Simulation summary

Calculations on ZnSc$_2$Se$_4$ (No. 62) (start: r²SCAN) with GW (G0W0@r2SCAN) yield a calculated band gap of 2.58 eV. When ZnSc2Se4 (Fd-3m) is measured, the band gap is 1.35 eV (powder, diffuse reflectance).

Calculations on CsBiTe$_4$ (No. 125) with HSE06 hybrid DFT yield a calculated band gap of 0.07 eV.

With HSE06 hybrid DFT, we obtain for LuThO$_3$Br (No. 129) a calculated band gap of 5.18 eV.

Calculations on MgCN$_2$ (No. 166) with HSE06 hybrid DFT yield a calculated band gap of 5.08 eV.

With r2SCAN meta-GGA, we obtain for NaVMoO$_6$ (No. 143) (no spin) a calculated band gap of 3.06 eV.

With r2SCAN meta-GGA, we obtain for Li$_3$BrF$_2$ (No. 139) a calculated band gap of 6.61 eV.

With r2SCAN meta-GGA, we obtain for Rh2O3 (R-3c) a calculated band gap of 0.98 eV. When it is measured, the optical gap is 1.22 eV (corundum, 298 K, indirect, reflectance).

Calculations on ordered ZrNI$_{0.5}$Br$_{0.5}$ (No. 25) with HSE06 hybrid DFT yield a calculated band gap of 2.32 eV.

Calculations on RbCuO (Pnma) with HSE06 hybrid DFT yield a calculated band gap of 2.49 eV.

With r2SCAN meta-GGA, we obtain for LiZnInS$_2$ (No. 160) a calculated band gap of 1.90 eV.

Calculations on KPO$_2$F$_2$ (No. 62) with HSE06 hybrid DFT yield a calculated band gap of 7.38 eV.

Calculations on RbLuS$_2$ (No. 166) with HSE06 hybrid DFT yield a calculated band gap of 3.27 eV. As measured, RbLuS2 (R-3m) has a band gap of 4.0 eV (doped, band edge in photoluminescence excitation).

With r2SCAN meta-GGA, we obtain for CaAl$_4$ (No. 139) a calculated band gap of 0.00 eV.

With r2SCAN meta-GGA, we obtain for MnPd$_2$Zn (No. 139) a calculated band gap of 0.00 eV.

Calculations on ThVN$_3$ (No. 161) with DD-RSH-CAM with spin-orbit coupling yield a calculated band gap of 1.88 eV.

With GW (G0W0@r2SCAN), we obtain for Hg$_2$AsCl (No. 10) (start: r²SCAN) a calculated band gap of 0.85 eV.

With DFT (PBEsol), we obtain for Pt$_4$SiH$_2$ (No. 65) a calculated band gap of 0.00 eV.

With HSE06 hybrid DFT, we obtain for LaSI (Pmmn) a calculated band gap of 3.81 eV.

Calculations on SbNF$_8$ (No. 8) with HSE06 hybrid DFT yield a calculated band gap of 4.72 eV.

Calculations on SrZnVN$_3$ (No. 9) with an optimally tuned hybrid with spin-orbit coupling yield a calculated band gap of 2.84 eV.

Calculations on PbReO4I (P3m1) with r2SCAN+rVV10 yield a calculated band gap of 2.60 eV.

Calculations on BaSn$_4$Te$_5$ (No. 139) with HSE06 hybrid DFT yield a calculated band gap of 0.73 eV.

With r2SCAN+rVV10, we obtain for Cd$_2$SiS$_4$ (No. 121) a calculated band gap of 2.65 eV.

With G0W0 with spin-orbit coupling, we obtain for KI (No. 221) a calculated band gap of 5.69 eV. Experimentally, KI (rocksalt, Fm-3m) has a band gap of 6.3 eV (80 K, direct, Γ15(3/2)-Γ1 interband threshold, optical absorption).